At the r2SCAN+D3(BJ) level, carbon dioxide-III (at a pressure of 4 GPa) (remark: without LO-TO splitting) shows a highest zone-center phonon of 2409 cm-1. Experimentally, CO2 (alpha-CO2 (cubic), Pa-3) has a highest zone-centre phonon of 2344 cm⁻¹ (film, 65 K, infrared transmission spectroscopy).
At the r2SCAN level, RuPtCu2Al2 in Fmm2, no. 42 shows a calculated band gap of 0.0 eV.
At the MS0 level, NbMoSnC in P-3m1, no. 164 shows a volume of 15 Å³/atom.
At the PBEsol level, Pt in Fm-3m shows a density of 21.58 g/cm³, a mean distance to the nearest neighbour of 2.769 Å, a lattice constant a of 3.916 Å and a mean distance from the Pt site to its 12 nearest neighbours of 2.769 Å. In experiments on it, the density is 21450 kg/m³ (cubic, 293 K) and a = 3.92 Å (fcc).
According to r2SCAN, MnIr2Zn in Fm-3m, no. 225 (remark: not the ground state) has a volume of 14 Å³/atom.
According to DD-RSH-CAM, GaAl3P4 in Pmm2 (-1.5% biaxial strain in the (100) plane) has a calculated band gap of 2.1 eV.
At the PBEsol level, HfIr in P4/mmm, no. 123 shows an elastic Debye temperature of 251.7 K.
At the PBEsol level, CoB (cobalt monoboride) in Pnma, no. 62 (-0.75% equibiaxial strain in (100)) shows a reflectance at 589 nm of 62.20 %, a refractive index at 589 nm of 2.962, an extinction coefficient at 589 nm of 3.956, a refractive index at 193 nm of 2.135 and an extinction coefficient at 193 nm of 1.943.
At the PBEsol level, Co2Ni2GeSi in P4/mmm, no. 123 shows a formation energy of -0.2 eV/atom.
According to r2SCAN, Ta7W in C2/m, no. 12 ([010], [001] shear strain component = +2.25%) has a mean distance to the nearest neighbour of 2.793 Å, a shortest distance from W to its first shell of neighbours of 2.785 Å and a longest distance from W to its first shell of neighbours of 2.860 Å.
According to PBEsol, VMo3B4 in P-1, no. 2 has a bulk modulus of 318 GPa.
At the rev-vdW-DF2 level, MoTe2 (molybdenum ditelluride) in P2_1/m, no. 11 (at a pressure of 1 GPa) shows a density of states within about 0.4 eV of the Fermi level of 0.389 states/eV per atom.